Calculated properties

PET-MAD-S 1.6 (machine-learned potential) run on SnSi3 in No. 42, +2% strain applied along the [001] axis (remark: without LO-TO splitting) finished: highest phonon wavenumber at q = 0 (without LO–TO splitting) = 460 1/cm
WC run on Ti3CN in No. 148, same cell size and shape as Zr3CN finished: calculated band gap = 0.0 eV
LDA run on gamma-Nb4N3 in No. 139 finished: N(E) within ~0.2 eV of EF = 0.389 states/eV per atom
PBEsol run on B31 NiSi, under biaxial strain of -1.5% in the (100) plane finished: N(E) within ~0.2 eV of EF = 0.288 states/eV per atom
PBE run on GeSiN2O in No. 4, +2.4% biaxial strain parallel to (001), zero out-of-plane strain finished: orientationally averaged effective hole mass (harmonic average) = 4.290 m0, strain energy per atom = 12.55 meV per atom, average in-plane normal stress (+ tensile, − compressive) = 6.247 GPa
PBEsol run on ZnGeN2 in Pna21, on the lattice of ZnSiN2 (remark: without LO-TO splitting) finished: highest phonon wavenumber at q = 0 (without LO–TO splitting) = 852 1/cm; vs experiment: unstrained ZnGeN2 (Pna21): highest zone-centre phonon = 785.9 cm⁻¹ (single crystal, polarized micro-Raman)
PBE+D3(BJ) run on epsilon-InSe, under biaxial strain of -3% in the (0001) plane (remark: without LO-TO splitting) finished: highest phonon wavenumber at q = 0 (without LO–TO splitting) = 236 1/cm; vs experiment: unstrained InSe (P-6m2): highest zone-centre phonon = 226 cm⁻¹ (Raman scattering)
EAM (force field) run on CoPd in No. 187 (remark: without LO-TO splitting) finished: highest phonon wavenumber at q = 0 (without LO–TO splitting) = 262 1/cm
PBE+D3(BJ) run on WMoS2Te2 in No. 6, +1.6% strain applied along the [010] axis finished: calculated band gap = 0.0 eV
PBEsol run on fluorite-type CoSi2 finished: ρ = 5.097 g/cm3, mean nearest-neighbour distance = 2.301 Å, unit cell dimension a = 5.313 Å, average distance from the Co site to its 8 nearest neighbors = 2.301 Å; vs experiment: density = 4.94 g/cm³ (fluorite, pycnometry), a = 5.36 Å (fluorite, 298 K)
PBE+U run on CaPbTi2O6 in No. 107 finished: orientationally averaged effective hole mass (harmonic average) = 0.819 m0
LDA run on GaAlN2 in P3m1, +1% uniaxial strain along [0001] finished: calculated band gap = 2.7 eV
BLYP run on VSSe, sheet, +1% biaxial strain in its plane (remark: doubtful) finished: ionization energy = 5.6 eV
SevenNet-0+D3(BJ) (machine-learned potential) run on CuInP2Se6 in P-31c finished: V/N = 22 Å^3/atom
PBEsol run on Sc2GaN3 in No. 164 finished: calculated smallest valence-to-conduction band gap at the same k-point = 1.933 eV
EAM (force field) run on L12 Pd3Fe finished: longitudinal wave speed cL in a polycrystal = 4.977 km s⁻¹, S-wave velocity of the polycrystalline material = 2.299 km s⁻¹, elastic Debye temperature θD = 319.6 K
PBE run on Ge2Sb2Te5 in P1 finished: unit cell dimension a = 6.148 Å, unit-cell edge length b = 7.438 Å, lattice parameter c = 7.491 Å, ρ = 5.898 g/cm3, mean nearest-neighbour distance = 2.857 Å; vs experiment: Ge2Sb2Te5 (trigonal, P-3m1): density = 6.441 g/cm³ (X-ray density)
SevenNet-l3i5 (machine-learned potential) run on TaNbC2 in No. 51 finished: V/N = 11 Å^3/atom
TPSS run on V2STe2 in No. 187, AFM, alternating (11-20) planes finished: N(E) within ~0.4 eV of EF = 0.674 states/eV per atom, highest spin moment of any atom = 1.307 Bohr magnetons
rigid-ion Morse (force field) run on Mg2Zn3O5 in R3m, -0.8% biaxial strain in the (0001) plane finished: V/N = 12 Å^3/atom
HSE06@PBE run on In2B4N3P3 in Amm2 finished: calculated band gap = 1.3 eV
WC run on Fe2SnSi in No. 187 finished: N(E) within ~0.4 eV of EF = 0.898 states/eV per atom, spin polarization near EF = -54.81 %, highest spin moment of any atom = 1.230 Bohr magnetons
PBE run on HfTaAlC in P-3m1, -2.4% uniaxial strain along [0001] finished: average strain perpendicular to the loading direction = 0.605 %
vdW-DF-cx run on ZrNbCN in No. 123, -1% strain applied along the [001] axis finished: softest optical mode frequency at q = 0 (negative if unstable) = 204.4 1/cm